Simulation summary

With HSE, we obtain for AgGdOSe [P4/nmm] a magnetic moment of 1.75 μ_B/atom.

Calculations on Cs₂FH₄In [P4/mmm] with r²SCAN yield a lowest photon energy hν with α ≥ 10 μm⁻¹ of 4.313 eV, a power reflection coefficient at 589 nm of 7.746 %, a refractive index at 589 nm of 1.771, a k (589 nm) of 0.005, a refractive index at 193 nm of 1.688 and a k (193 nm) of 0.817.

With r2SCAN+D3(BJ), we obtain for BrEuO [P4/nmm] a volume of 20.5 Å³ per atom. In the lab, BrEuO (P4/nmm) shows a volume of 20.57 Å³/atom (diffraction).

Calculations on C₁₂H₁₂Br₂Cl₂CuN₂ [P1̄] ((001) in-plane biaxial strain of +1.5%) with HSE06+D3 yield a longest H bond length in the first coordination shell of 1.093 Å.

With OFR2, we obtain for Hf₃PdSb₂Zr₃ [P6̄2m] ((0001) in-plane biaxial strain of +1.5%) a N(E) within ~0.2 eV of E_F of 0.554 states/eV per atom and a mean in-plane stress (negative in compression) of 3.388 GPa.

With r²SCAN, we obtain for CsPdRbSi₂ [P3m1] (remark: without LO-TO splitting) a highest optical phonon frequency at Γ of 652 cm-1.

Calculations on Sc5SiSeS3 [Cm] (-2.4% biaxial strain in the (010) plane) with r²SCAN yield a longest Si bond length in the first coordination shell of 2.679 Å and a strain perpendicular to the (010) plane of 0.721 %.

With HSE, we obtain for K₂O₉Ti₄ [C2/m] (4 GPa) an electron band mass of 2.35 m₀.